First-principles data

tetragonal SnH in P4₂/mmc / GGA-PBE / volume 17.1 A^3/atom
Pb2HfTiO6 in P4/mmm / GGA-PBE (remark: doubtful: the differences between the cells may be largely numerical noise or rounding) / m_e* 0.78 m0
trigonal MgPbSSe in P3m1 / MACE-MPA-0 (machine-learned potential) / C11 49.71 GPa / C12 27.48 GPa / C13 27.77 GPa / C33 65.55 GPa / C44 -1.38 GPa
rhombohedral Ba₂Hf₇S₁₆ in R3̄ / HSE06@PBE / computed lowest direct bandgap 2.889 eV
trigonal lanthanum yttriate (LaYO₃) in P3m1 / GGA-PBEsol / m_e* 0.96 m0
trigonal InVC₂ in P3m1, +2% strain along the [0001] axis, no transverse cell relaxation / GGA-PBEsol (remark: doubtful) / electronic DOS in a window of about ±0.2 eV centered on the Fermi energy 0.364 states/eV per atom
trigonal Te in P3121, -1.5% uniaxial strain along [11-20] / GGA-PBE / volume 35.1 A^3/atom; vs observed: unstrained Te (P3121): volume = 33.94 Å³/atom (diffraction)
hexagonal iron palladium (FePd) in P6₃/mmc, (0001) in-plane biaxial strain of -1% / GGA-PBEsol / computed energy gap 0.00 eV
DyHoFeSn2 in C2/m / GGA-PBE / ΔE_f -0.48 eV/atom
Si2GeSn in Pmm2, +4.5% shear strain between [100] and [001] / r²SCAN / strain energy per atom 9.081 meV per atom / τ 2.681 GPa
orthorhombic tridymite (SiO2) in C2221, -0.75% biaxial strain in the (001) plane / GGA-PBEsol / computed energy gap 5.59 eV; vs observed: unstrained SiO2 (amorphous, fused silica): band gap = 9.0 eV (298 K)
orthorhombic ordered Hf₀.₂₅Zr₀.₇₅O₂ in Pmm2, (100) in-plane biaxial strain of +1.6% / PET-MAD-S 1.6+D3(BJ) (machine-learned potential) / lowest optical phonon frequency at Γ (imaginary shown as negative) -61.07 cm-1
orthorhombic V₂CrCSb in Cmcm / GGA-PBE / total magnetic moment per atom 0.00 μ_B/atom
tetragonal ordered NaTa₀.₅Nb₀.₅O₃ in P4/m / HSE06@PBE / computed energy gap 3.77 eV
rhombohedral PtAu in R3̄m / MACE-MPA-0 (machine-learned potential) / ΔE_f 0.03 eV/atom
hexagonal niobium monophosphide (NbP) in P6̄m2, (0001) in-plane biaxial strain of +1% / WC / computed energy gap 0.00 eV; vs observed: unstrained NbP (I41md): band gap = 0 eV (a metal, no gap)